DFT results

Formula; Space group; System; Method; Remark; Result; experiment
B2 cesium bromide; -; -; r2SCAN+rVV10; -; magnetic moment per atom 0.00 μB/atom; -
Ba2YAlPo5; Cmc2_1, no. 36; -; r2SCAN+rVV10; -; magnetic moment per atom 0.00 μB/atom; -
P-doped ZnTe (10^16.9 cm⁻³) grown at 400 °C with an anion share of 0.3; -; -; VASP (PBEsol with hybrid band edges); in holes, at the solubility limit; log10 of the doping limit in cm⁻³ 17.11; -
lead metagermanate (PbGeO3); R-3, no. 148; -; r2SCAN+rVV10; -; conduction-band effective mass 0.92 m_0; -
spinel zinc gallate; Fd-3m, no. 227; -; a hybrid's calculation of manganese's light (HSE06 ΔSCF on r2SCAN+U's structure, scaled to measurement); -; emission energy E_em of Mn²⁺ 2.42 eV; -
ThIrGe3; Cmmm; (201) surface; r2SCAN+rVV10; -; γ_surf 1.56 J/m²; -
BaPtZn; P6_3/mmc, no. 194; -; r2SCAN+rVV10; -; E_form -0.70 eV atom⁻¹; -
KAc3P2Te2; R-3m; -; r2SCAN+rVV10; -; magnetic moment per atom 0.00 μB/atom; -
TlGaS2; I4/mcm; -; HSE06; -; calculated E_gap 1.24 eV; TlGaS2 (monoclinic layered, C2/c): band gap = 2.46 eV (300 K)
−3%-strained Si(111) with a mixed 2:1 H/I termination; -; -; PBEsol; counted from the hydrogen-terminated face; induced surface stress Δσ_s 0.0957 N/m; -
BaLa2Cu2O6; I4/mmm, no. 139; -; r2SCAN; -; magnetic moment per atom 0.00 μB/atom; -
ReAl2; I4/mmm, no. 139; -; r2SCAN; -; average volume per atom 14.4 A^3/atom; -
Na2SnSe3; Cc, no. 9; -; r2SCAN+rVV10; -; "density 3.70 g/cc; atomization energy per atom 3.20 eV atom⁻¹"; Na2SnSe3 (orthorhombic): density = 3.86 g/cm³ (single crystal, calculated from X-ray cell)
PbFCl-type barium hydride chloride; -; -; vdW-DF-cx; -; average volume per atom 22.4 A^3/atom; volume = 23.32 Å³/atom (diffraction)
25 µm of 2H-GaN, doped to 2e15 cm⁻³; -; -; PBEsol; -; energy above the parent binary compounds 0.0 meV/atom; -
Be9Te6Se2Br2; Pmm2; -; r2SCAN+rVV10; -; calculated E_gap 2.16 eV; -
H|Ge1Si1|Cl at −3% strain with 6×10¹² holes per cm²; -; -; our DFT code (LDA, rigid bands); -; Stark shift of the band gap 37 meV; -
calcium telluride (CaTe); P6_3/mmc, no. 194; -; r2SCAN+rVV10; -; average volume per atom 32.3 A^3/atom; CaTe (Fm-3m): volume = 31.93 Å³/atom (diffraction)
calcium silicon nitride (CaSiN2); I-42d, no. 122; -; an estimate of Eu²⁺'s light (r2SCAN+U ΔSCF and a learned potential's force constants, scaled to measurement); -; estimated Eu²⁺ 5d–4f emission energy 2.06 eV; -
barium monosilicide (BaSi); Cmcm, no. 63; -; PBE; -; E_form -0.45 eV atom⁻¹; formation enthalpy = -100.2 kJ/mol (powder, Knudsen effusion vapour pressures)
KSiBO4; P-6, no. 174; -; r2SCAN; -; average volume per atom 11.7 A^3/atom; -
LaZn3P3; Pnma, no. 62; -; r2SCAN+rVV10; -; average volume per atom 19.3 A^3/atom; -
Ir4Ga4Sn; P4mm, no. 99; treated as non-magnetic; r2SCAN; -; "density 14.05 g/cc; atomization energy per atom 5.15 eV atom⁻¹; Fermi-level density of states 0.31 per eV per atom"; -
LuNiGaGe2; Cmmm, no. 65; -; r2SCAN; -; magnetic moment per atom 0.00 μB/atom; -